Calculated properties

Task: estimate the TM result for Mg2SnZnO4 in P2/m (under an applied pressure of 4 GPa).
Answer: volume 11.0 Å³/atom

Task: estimate the r2SCAN meta-GGA result for Sn8S4SeTe3 in C2/m (+2% axial strain in the [001] direction).
Answer: volume 27.8 Å³/atom

Q: What does GFN1-xTB (tight binding) give for MoNbS4 in Amm2 (remark: doubtful: it relaxed to a cell whose proportions differ from the given one's by over 8%)?
A: The volume is 17.0 Å³/atom.

Q: What does GGA-PBEsol give for Ti2CoAl5 in P4/mmm (under an applied pressure of 1.5 GPa)?
A: The volume is 14.4 Å³/atom.

Q: What does SevenNet-0 (machine-learned potential) give for NaLiCuF6 in P312?
A: The volume is 12.3 Å³/atom.

Q: What does GGA-PBEsol give for ZrPt2Ge3 in I4/mmm?
A: The volume is 17.6 Å³/atom.

Task: estimate the DFT-LDA result for PuPt2 in Fd-3m.
Answer: volume 17.9 Å³/atom
In the lab, it shows a volume of 18.53 Å³/atom (diffraction).

Q: What does vdW-DF3-opt1 give for V5Te2 in I4/mmm?
A: The volume is 17.2 Å³/atom.

Task: estimate the r2SCAN meta-GGA result for Y2Ga2Ge2N in I4/mmm (under an applied pressure of 2.5 GPa).
Answer: volume 18.3 Å³/atom

Task: estimate the GGA-PBEsol result for Ca4N2HCl in R-3m.
Answer: volume 17.1 Å³/atom

Task: estimate the GGA-PBEsol result for La4ZnAg2Ga in R3m (R3m order with 75% unlike pairs).
Answer: volume 26.0 Å³/atom

Task: estimate the PET-OMAD-S (machine-learned potential) result for WC-type RuB (+1.6% axial strain in the [11-20] direction).
Answer: volume 10.0 Å³/atom